First-principles data

With PET-OMat-S (machine-learned potential), we obtain for rock-salt BrLi(001) surface (8.1 Å film) a surface energy of 0.1 J/m². With LDA, we obtain for a 2D sheet of tetradymite (Bi2STe2) in R-3m (2 layers) an electron effective mass of 0.08 electron masses. Calculations on MgO6SiSnZn in R3 with RPBE (remark: doubtful: it includes the strain energy of another functional's geometry) yield an energy of mixing from Zn2SnSiO6 and Mg2SnSiO6 in the R3 structure of -6.372 meV/atom. With r²SCAN, we obtain for substitutional Cl on the O site (site 3 of 3) in Mg4O5Zn in R-3m (1 in 20) (remark: doubtful: it includes the strain energy of another functional's geometry) a substitution energy of 6.2 eV. Calculations on C3Ta2Ti in P-3m1 with WC yield a density of states within about 0.2 eV of the Fermi level of 0.311 states/eV per atom. Calculations on a neutral Zr vacancy in NZr in P6_3/mmc (under +0.8% of biaxial strain in the (0001) plane, 36-atom cell, Zr-rich) with PET-OMAD-S (machine-learned potential) yield a formation energy of 5.3 eV. Calculations on substitutional As on the Te site (3-fold site) in ReS2SnTe2 in Imm2 (25% As) with rSCAN yield a density of states within about 0.4 eV of the Fermi level of 0.337 states/eV per atom. Calculations on a 2D sheet of Bi2Sb2SeTe5 in Pm (1 layer) with rVV10 (remark: doubtful: it includes the strain energy of another functional's geometry) yield a formation energy of -0.1 eV per atom. With MACE-MPA-0 (machine-learned potential), we obtain for a neutral N vacancy (site 4 of 5) in Zr2TaNb5N5 in Pmm2 (26-atom cell, from the pure elements) a formation energy of 2.6 eV. With GGA-PBE, we obtain for CdPbSTe(11-20) surface in R3m (4.3 Å film) a surface energy of 0.1 J/m². With HSE06+D3(BJ), we obtain for wurtzite MgO(11-20) surface in P6_3mc (5.0 Å film) an electron affinity of 2.2 eV. Experimentally, MgO (Fm-3m) has an electron affinity of 1 eV. With GGA-PBE, we obtain for heazlewoodite (Ni3S2) a volume of 14 Å³ per atom. In experiments on it, the volume is 13.60 Å³/atom (diffraction). Calculations on Al2AsN(010) surface in Cm (8.9 Å film) with r²SCAN yield a theoretical band gap of 0.9 eV. Calculations on Al4CoRu(11-20) surface in R-3m (6.1 Å film) with SevenNet-l3i5 (machine-learned potential) yield a surface energy of 1.3 J/m². With LDA, we obtain for PbZrS3 in Pnma a lattice constant a of 8.829 Å, a lattice constant b of 3.721 Å, a lattice constant c of 13.59 Å, a density of 5.869 g/cm³, a mean distance to the nearest neighbour of 2.555 Å and a shortest distance between two atoms of 2.486 Å. Experimentally, PbZrS3 (Pnma) has a = 9.013, b = 3.766, c = 13.924 Å (diffraction, on the paper's own axes). Calculations on stannite CdCu2S4Sn with LDA yield a volume of 20 Å³ per atom.